According to DFT (r2SCAN), AlV14N15 [R3m] has a formation enthalpy of -1.35 eV per atom.

According to DFT (r2SCAN), Fe6GaGe [#123] has a largest atom-resolved magnetic moment of 2.67 Bohr magnetons, a magnetisation μ0M of 1.83 T, a spin polarization ratio at the Fermi energy (absolute value) of 32 % and a FM stabilisation energy against the most favourable competing order of 46 meV per magnetic atom.

According to DFT (r2SCAN), Li3NbO4 [#12] has a shear modulus G of 58 GPa and an elastic modulus (E) of 145 GPa.

According to DFT (r2SCAN), Sr3AuPO2 [#67] has an average volume per atom of 21.7 Å³ per atom.

At the r2SCAN+rVV10 level, CoPt2IrTe6 [#10] shows a formation enthalpy of -0.33 eV per atom.

At the AFQMC on cohesion (against r2SCAN) level, Ag3HSe2O8 [P-1] shows a change in cohesive energy on going from DFT to auxiliary-field QMC of -0.01 eV per atom.

According to derived from a Pourbaix diagram (r2SCAN, with tabulated energies of ions and oxides), CoSe2 [#62] has a maximum Pourbaix decomposition energy per Co atom at pH 0 from −0.2 to 0.2 V of 0.74 eV.

At the r2SCAN+U+rVV10 level, PbMnZrO5 [#12] shows an average volume per atom of 13.4 Å³ per atom.

At the DFT (r2SCAN) level, BaCaSn2Sb4 [#67] shows an average volume per atom of 31.9 Å³ per atom.

At the DFT (r2SCAN) level, YInW2N6 [#14] (no spin) shows an average volume per atom of 14.6 Å³ per atom.

At the r2SCAN+U+rVV10 level, CuFeO(OH)2F [#1] shows a crystal density of 4.59 g/cm^3 and an energy above the lowest-energy combination of other phases of 28 meV atom⁻¹.

At the hybrid DFT (HSE06) level, K2CaZr(C2O4)4·8H2O [#82] shows a calculated smallest direct gap of 4.92 eV.